First-principles data

HSE06 run on Ni4CoGeO8 (space group F-43m, cubic) finished: largest atomic moment = 3.03 μB, magnetisation = 0.25 T
r2SCAN run on CaHf5Pd (space group P4/nmm, tetragonal) finished: volume = 23 Å³/atom
r2SCAN run on Ga7B3 (space group C2/m, monoclinic) finished: volume = 17 Å³/atom
HSE06 run on K2CrSe3 (space group C2/c, monoclinic) finished: computed band gap = 0.5 eV
r²SCANh run on TaNb2N5 (space group Cmc21) finished: computed band gap = 1.9 eV
r2SCAN run on AuAl5Si4 (space group Cmcm, orthorhombic) finished: formation energy = 0.0 eV/atom
r²SCAN+rVV10 run on CuRu2OI6 (space group Cm) finished: density = 5.80 g/cm³, energy above competing phases = 91 meV/atom, cohesive energy = 3.14 eV/atom, states at Fermi level = 0.28 per eV per atom
r2SCAN run on MgMn7H6 (space group Fm-3m, cubic) finished: density = 5.43 g/cm³, energy above competing phases = 101 meV/atom, cohesive energy = 2.74 eV/atom, states at Fermi level = 0.22 per eV per atom
r2SCAN run on MnFePd2 (space group P4/mmm, tetragonal) finished: computed band gap = 0.0 eV
r2SCAN run on TlIn3S5 (space group P21/m, monoclinic) finished: density = 5.32 g/cm³, energy above competing phases = -10 meV/atom, cohesive energy = 3.42 eV/atom
G₀W₀@r²SCAN run on SrB4O7 (space group P41212, tetragonal) finished: computed excess of the least direct gap over the band gap by G0W0, before the exciton = 0.36 eV
r2SCAN run on CsRuO4(O2)Cl (space group P-1) finished: formation energy = -0.9 eV/atom
r²SCANh run on LaNbO4 (space group P21/c, monoclinic) finished: volume = 14 Å³/atom; vs observed: LaNbO4 (C2/c): volume 13.95 Å³/atom (diffraction)
r2SCAN run on HfW2 (space group P63/mmc, hexagonal), NM calculation finished: density = 16.60 g/cm³, cohesive energy = 7.57 eV/atom, states at Fermi level = 0.387 per eV per atom; vs observed: HfW2 (Fd-3m): density 16.8 g/cm³ (approximate)
r2SCAN run on Rh4Zn3Ge (space group Im-3m, cubic) finished: net magnetic moment = 0.0 μB/atom
r2SCAN run on (112)-oriented Au4O5Te surface (space group I-4m2, tetragonal) finished: work function = 6.1 eV
r2SCAN run on (311)-oriented MgGa6GeAs8 surface (space group F-43m, cubic) finished: surface energy = 0.9 J/m2
r2SCAN run on MgMn2C (space group P63/mmc, hexagonal) finished: largest atomic moment = 2.60 μB, magnetisation = 0.00 T, size of the spin polarisation at Fermi level = 0.00 %, lead of parallel spins over the best other order = -7 meV per magnetic atom
r2SCAN run on Sc3HfIrPt3BiSb3 (space group R3m, rhombohedral) finished: net magnetic moment = 0.0 μB/atom
r2SCAN run on TiCo3 (space group I4/mmm, tetragonal) finished: shear modulus = 48 GPa, Young's modulus = 133 GPa
r2SCAN run on Sr2AlS3 (space group P-31m, trigonal) finished: volume = 26 Å³/atom
r2SCAN run on Sr2SnWO6 (space group P-3, trigonal) finished: volume = 14 Å³/atom
r2SCAN run on Bi6IrO12 (space group R-3, rhombohedral) finished: density = 9.44 g/cm³, energy above competing phases = 17 meV/atom, cohesive energy = 4.07 eV/atom
r²SCAN+U run on ZnNi2ZrO5 (space group Pmma) finished: lead of parallel spins over the best other order = -108 meV per magnetic atom